DFT results

Calculations on B1 Ba1 O4 Y1 in P6̄m2 with DFT (r2SCAN) yield a V/N of 14.3 Å³/atom.
With DFT (r2SCAN), we obtain for Ga2 O3 Ta1 in Pc a V/N of 14.0 Å³/atom.
With DFT (r2SCAN), we obtain for Hf4 Mn7 Nb2 in R3̄m a V/N of 16.4 Å³/atom.
Calculations on Au4 Ti1 in I4/m with DFT (r2SCAN) yield a V/N of 17.0 Å³/atom.
Measurements on Li1 O4 Re1 (P-1) find a volume of 14.47 Å³/atom (diffraction). With DFT (r2SCAN), we obtain for Li1 O4 Re1 in C222₁ a V/N of 24.9 Å³/atom.
With r2SCAN+D4, we obtain for Hg1 Sb1 Se1 in R3̄m a V/N of 30.0 Å³/atom.
With r2SCAN+rVV10, we obtain for CuSc2O3(TeO3) in P21/c a V/N of 12.3 Å³/atom.
Measurements on Sb2 Se3 (Pnma) find a volume of 26.92 Å³/atom (diffraction). Calculations on Sb2 Se3 in P31m with optB86b-vdW yield a V/N of 32.6 Å³/atom.
With DFT (r2SCAN), we obtain for S2 Ti1 V1 in P6₃/mmc a V/N of 15.1 Å³/atom.
With hybrid DFT (HSE06), we obtain for CsTlI2Br2 in Pnna a V/N of 52.1 Å³/atom.
With DFT (r2SCAN), we obtain for CaBi2ZrS6 in C2 a V/N of 26.6 Å³/atom.
In experiments on Co3(PO4)2 (P21/c), the volume is 11.17 Å³/atom (diffraction). Calculations on farringtonite-type Co₃(PO₄)₂ in P2₁/c with r2SCAN+U yield a V/N of 12.3 Å³/atom.
Calculations on Fe4GaSb in P3m1 with r2SCAN+rVV10 yield a V/N of 13.4 Å³/atom.
With r2SCAN+rVV10, we obtain for As2 Ni1 S4 in Pnma a V/N of 19.2 Å³/atom.
With DFT (r2SCAN), we obtain for V8WGe in R-3m a V/N of 13.7 Å³/atom.
With hybrid DFT (HSE06), we obtain for As1 Ba2 I1 in R3̄m a V/N of 42.3 Å³/atom.
Calculations on O1 Sr1 Ti1 in P1̄ (without spin polarization) with DFT (r2SCAN) yield a V/N of 17.3 Å³/atom.
Calculations on Cu2 Nb1 O6 Sb1 in C2/m with SCAN yield a V/N of 13.6 Å³/atom.
With DFT (r2SCAN), we obtain for Mg1 N4 Nb2 in Cmcm a V/N of 11.2 Å³/atom.
With hybrid DFT (HSE06), we obtain for K1 N5 Ta2 Yb1 Zn1 in Cc a V/N of 15.7 Å³/atom.
With hybrid DFT (HSE06), we obtain for Lu6 Mg1 O12 Sn1 in R3̄ a V/N of 13.5 Å³/atom.
Calculations on Co1 O6 Rh3 in R3m with DFT (r2SCAN) yield a V/N of 10.9 Å³/atom.
With DFT (r2SCAN), we obtain for Ga1 O5 Sc1 Si1 in C2/m a V/N of 13.0 Å³/atom.
Calculations on Au2 Ge1 Mo1 O6 in C2 with DFT (r2SCAN) yield a V/N of 14.4 Å³/atom.
Calculations on Cu3 Se5 Ti2 Tl1 in Cmcm with DFT (r2SCAN) yield a V/N of 20.2 Å³/atom.
Calculations on RbNaCoMnSe3 in C2 with DFT (r2SCAN) yield a V/N of 29.2 Å³/atom.
With DFT (r2SCAN), we obtain for Al4 C1 N2 O1 in Pmn2₁ a V/N of 10.8 Å³/atom.
Measurements on Ca2 O4 Sn1 (Pbam) find a volume of 13.02 Å³/atom (diffraction). Calculations on Ca2 O4 Sn1 in Cmmm (without spin polarization) with DFT (r2SCAN) yield a V/N of 15.0 Å³/atom.
With DFT (r2SCAN), we obtain for Ca1 Sn2 Zn1 in R3m a V/N of 26.7 Å³/atom.
Calculations on C2 Ga1 Mo3 in P6₃/mmc with DFT (r2SCAN) yield a V/N of 12.1 Å³/atom.
Calculations on Al2 C2 Mg2 S1 in R3̄m with r2SCAN+rVV10 yield a V/N of 12.9 Å³/atom.
With DFT (r2SCAN), we obtain for Pt2Au2ZrO5 in Pmn21 a V/N of 13.3 Å³/atom.